{"formula": "NaAgClBr", "sg": "R3m, no. 160", "case": "(0001) in-plane biaxial strain of +3%", "xc": "DFT-PBE", "remark": "without LO-TO splitting", "maximum zone-center phonon frequency (no LO-TO splitting) [cm⁻¹]": 146}
{"formula": "InSb", "sg": "P4/mmm, no. 123", "case": "at p = 1.5 GPa", "xc": "DFT-PBEsol", "remark": "without LO-TO splitting", "maximum zone-center phonon frequency (no LO-TO splitting) [cm⁻¹]": 153, "experiment": "InSb (zincblende, F-43m) at ambient pressure: highest zone-centre phonon = 179.6 cm⁻¹ (300 K, polarized micro-Raman)"}
{"formula": "HfSnO4", "sg": "Cmmm, no. 65", "case": "(001) in-plane biaxial strain of -1.5%", "xc": "DFT-PBEsol", "remark": "without LO-TO splitting", "maximum zone-center phonon frequency (no LO-TO splitting) [cm⁻¹]": 788}
{"formula": "rock-salt ScN", "sg": "Fm-3m", "xc": "DFT (LDA)", "remark": "without LO-TO splitting", "maximum zone-center phonon frequency (no LO-TO splitting) [cm⁻¹]": 317, "experiment": "ScN (Fm-3m): highest zone-centre phonon = 340.7 cm⁻¹ (film, spectroscopic ellipsometry)"}
{"formula": "Mo2SSe2Te", "sg": "P3m1, no. 156", "case": "at p = 8 GPa", "xc": "PBE+D3(BJ)", "remark": "without LO-TO splitting", "maximum zone-center phonon frequency (no LO-TO splitting) [cm⁻¹]": 445}
{"formula": "BaHCl", "sg": "P4/nmm, no. 129", "xc": "RPBE", "remark": "without LO-TO splitting", "maximum zone-center phonon frequency (no LO-TO splitting) [cm⁻¹]": 832}
{"formula": "AlInO3", "sg": "R3c, no. 161", "xc": "MACE-MPA-0 (machine-learned potential)", "remark": "without LO-TO splitting", "maximum zone-center phonon frequency (no LO-TO splitting) [cm⁻¹]": 650}
{"formula": "In2GaP2As", "sg": "Imm2, no. 44", "xc": "DFT-r2SCAN", "remark": "without LO-TO splitting", "maximum zone-center phonon frequency (no LO-TO splitting) [cm⁻¹]": 339}
{"formula": "Mg2CdPAs", "sg": "P3m1, no. 156", "case": "(0001) in-plane biaxial strain of -1.2%", "xc": "DFT-PBE", "remark": "without LO-TO splitting", "maximum zone-center phonon frequency (no LO-TO splitting) [cm⁻¹]": 302}
{"formula": "alpha-GeTe", "sg": "R3m", "xc": "PET-MAD-S 1.6 (machine-learned potential)", "remark": "without LO-TO splitting", "maximum zone-center phonon frequency (no LO-TO splitting) [cm⁻¹]": 149, "experiment": "highest zone-centre phonon = 122 cm⁻¹ (rhombohedral, A1 mode, Raman)"}
{"formula": "BiAs3Se2Te4", "sg": "Imm2", "xc": "MACE-MPA-0 (machine-learned potential)", "remark": "without LO-TO splitting", "maximum zone-center phonon frequency (no LO-TO splitting) [cm⁻¹]": 156}
{"formula": "LuScSi2O7", "sg": "C2, no. 5", "xc": "DFT-PBEsol", "remark": "without LO-TO splitting", "maximum zone-center phonon frequency (no LO-TO splitting) [cm⁻¹]": 1097}